First-principles data

[RPBE] B2 YRh (Pm-3m): ΔHf = -0.83 eV/atom [measured: formation enthalpy -152.2 kJ/mol (powder, direct synthesis calorimetry at 1473 K)]